1. ordered Cd0.5Zn0.5In2O4 (F-43m, #216): HSE06@PBE calculated electronic band gap 2.6 eV
2. ordered Na0.75Li0.25Ge (Pnma, #62): PBEsol volume per atom 23 A^3/atom
3. TaHfW2N4 (Pmm2, #25), Pmm2 chemical order, 22% hetero-pairs: PBEsol volume per atom 11 A^3/atom
4. Sr2Ga3Al5 (P2), -2.4% uniaxial strain along [001]: optB88-vdW density of states N(E) averaged over approximately E_F ± 0.2 eV 0.214 states/eV per atom
5. Pb2BiTaS6 (C2/m, #12): PET-OMat-S (machine-learned potential) lowest ω_opt(Γ) (< 0 if imaginary) -75.03 cm-1
6. WMo2N3 (C2/m, #12), C2/m chemical order, 33% hetero-pairs: PBEsol (remark: doubtful: it includes the strain energy of another functional's geometry) relative energy vs. the C2/m ordering with 50% heteroatomic pairs 1.035 meV per atom
7. L10 CoPt (P4/mmm, #123), AFM, alternating (001) planes: PBE total magnetic moment per atom 0.0 μB/atom; vs measured: CoPt (P4/mmm): net moment = 1.2 μB/atom
8. VBi4Al7O18 (P2, #3): PBE+U total magnetic moment per atom 0.1 μB/atom